DFT results

Formula & Space group & Case & Method & Result & experimental value \\
\hline
Zn2SrP2(11-20) surface & P-3m1 & 6.1 Å thick film & HSE & VBM depth below vacuum 4.30 eV & Zn2SrP2 (P-3m1): ionisation energy 5 eV (powder, photoelectron yield spectroscopy) \\
WTi(010) surface & Cmme & 4.5 Å thick film & PBEsol+DMFT & largest long-lived d-shell local moment in the paramagnetic state 0.313 μ_B; maximum equal-time d-shell moment 1.670 μ_B; QP mass enhancement 1.191 & - \\
AlIn3P3Sb & Cm & - & r2SCAN+SOC & calculated largest spacing between adjacent energy levels near the Fermi level 0.667 eV; calculated energy of the lowest unoccupied state relative to the highest occupied state 0.667 eV & - \\
Mo5W3 & P4mm & - & r2SCAN+rVV10 & average DOS within approximately ±0.4 eV of the Fermi level 0.543 states/eV per atom & - \\
Zn2Ba2AsSbF2 & P4mm & Au(Zn), 1/8 substitution & r²SCAN & substitution energy E_sub 0.55 eV & - \\
ZnCd3Te4 & Cm & - & GGA-PBEsol & V/N 32.6 Å3/atom & - \\
SnCu3 & I4/mmm & Ni(Cu) (site 2 of 2), 1/24 substitution & GGA-PBEsol & average DOS within approximately ±0.4 eV of the Fermi level 0.265 states/eV per atom & - \\
tetragonal TiPbO3 & - & - & GGA-PBEsol & a 3.860 Å; lattice parameter c 4.265 Å & a = 3.901, c = 4.15 Å (300 K, synchrotron powder XRD) \\
PtAgF6 & P-31c & - & PET-MAD-S 1.6 (machine-learned potential) & formation energy from the elements -1.46 eV/atom & - \\
H3OBr & R3m & - & TASK & harmonic mean of the directional hole effective masses 2.020 m_e & - \\
Ag2Pd9Nb & P4/mmm & Ag(Pd)⁰ (site 2 of 4), pure-element reservoirs, 24-atom supercell & r2SCAN+D3(BJ) & formation energy -0.13 eV & - \\
CoPt4Ni4 & I4/mmm & - & r²SCAN & a 7.964 Å; lattice parameter c 3.690 Å; crystallographic density Dx 15.24 g/cm³; mean NN distance 2.587 Å; mean nearest-neighbour (NN) distance of platinum for a coordination number of 12 2.650 Å & - \\